DFT results

AgNiCrF6 (R3); DFT (PBE); mass density: 4.61 g/cm3; E$_{compound}$ − E$_{competing}$ phases: 26 meV per atom; E$_{coh}$ per atom: 3.98 eV per atom
RbPb$_2$ClF$_4$ (P4mm); HSEsol; computed smallest direct band-gap energy E$_g$,dir: 5.16 eV; mass density: 6.23 g/cm3; E$_{compound}$ − E$_{competing}$ phases: 19 meV per atom
BeZr$_2$O$_2$N$_2$ (P2$_1$2$_1$2); diffusion Monte Carlo on cohesion (with LDA's fixed nodes, against r2SCAN); DMC correction to the cohesive energy: 0.04 eV per atom
β-Be(OH)$_2$; DFT (r2SCAN); mass density: 1.97 g/cm3; E$_{compound}$ − E$_{competing}$ phases: -8 meV per atom; E$_{coh}$ per atom: 4.66 eV per atom; vs measured: density 1.924 g/cm³ (behoite (β), synthetic), cohesive energy 517.98 kcal/mol, or 4.4924 eV per atom (single crystal, atomization enthalpy at 298.15 K)
UW2B6 (R-3m); DFT (r2SCAN); shear modulus G: 249 GPa; elastic modulus (E): 578 GPa
SrAg (Pnma); DFT (r2SCAN); computed band-gap energy: 0.00 eV
Zr2Ir3PtCu2 (Cmmm); DFT (r2SCAN); magnetic moment: 0.00 μ_B/atom
Cs$_2$Rb$_2$ZnP$_2$ (R$\bar{3}$m); HSEsol; average volume per atom: 39.5 Å³/atom
Ti$_2$W$_5$Ru (P4/mmm); DFT (r2SCAN); shear modulus G: 128 GPa; elastic modulus (E): 331 GPa
HgMoO$_4$ (C2/c); hybrid DFT (HSE06); computed smallest direct band-gap energy E$_g$,dir: 3.83 eV
4H-SnS$_2$; rev-vdW-DF2; average volume per atom: 23.1 Å³/atom
FeCrO$_3$ (R$\bar{3}$); DFT (r2SCAN); computed band-gap energy: 0.70 eV; vs measured: FeCrO3 (alloy, R-3c): band gap 1.67 eV (diffuse reflectance at room temperature)
LiBe2(BO3)F2 (C2); hybrid DFT (HSE06); computed band-gap energy: 8.07 eV
CaNiO$_3$ (Pnma); r2SCAN+U; mass density: 4.73 g/cm3; E$_{compound}$ − E$_{competing}$ phases: 99 meV per atom; DOS at the Fermi level: 0.26 per eV per atom
VTcCl6 (P-31c), transition: Néel; r2SCAN+U+rVV10 fit to orders; mean-field T_N from exchange constants fitted to magnetic orderings: 362 K; Weiss constant from a fit to ordered spin states: -495 K; magnon bandwidth W from a fit to the energies of magnetic configurations: 58 meV
Y$_2$Mo$_3$Al (P6$_3$/mmc); DFT (PBE); average volume per atom: 19.8 Å³/atom
RbLiMnO$_2$ (Amm2); DFT (HSE06); HSE06 starting-point band gap for G0W0: 2.02 eV
BaFe$_2$P$_2$ (I4/mmm); DFT (PBEsol); mass density: 6.02 g/cm3; DOS at the Fermi level: 0.50 per eV per atom
Cs$_2$PbTa$_2$O$_7$ (R$\bar{3}$m); DFT (r2SCAN); computed band-gap energy: 4.16 eV
RbSb (P2$_1$2$_1$2$_1$); DFT (r2SCAN); formation energy from the elements: -0.58 eV per atom; vs measured: formation enthalpy -100 kJ/mol, or -0.5182 eV/atom (298.15 K, National Bureau of Standards selected value)
MnGeO$_3$ (Pmma); r2SCAN+U; mass density: 5.67 g/cm3; E$_{compound}$ − E$_{competing}$ phases: 67 meV per atom; vs measured: MnGeO3 (orthopyroxene (enstatite type), Pbca): density 4.777 g/cm³ (X-ray lattice constants)
HfNbIr4B4 (P1); DFT (r2SCAN); mass density: 15.29 g/cm3; E$_{coh}$ per atom: 7.25 eV per atom; DOS at the Fermi level: 0.33 per eV per atom
K$_2$CuAlP$_2$ (P4$_2$/m), temperature: 300, doping: 20; a constant relaxation time in r2SCAN; constant-relaxation-time thermoelectric power for 10²⁰ electrons/cm³ at room temperature: -139 μV/K; constant-relaxation-time thermoelectric power for 10²⁰ holes/cm³ at room temperature: 191 μV/K
MgCu2-type YFe$_2$; DFT (PBE); computed band-gap energy: 0.00 eV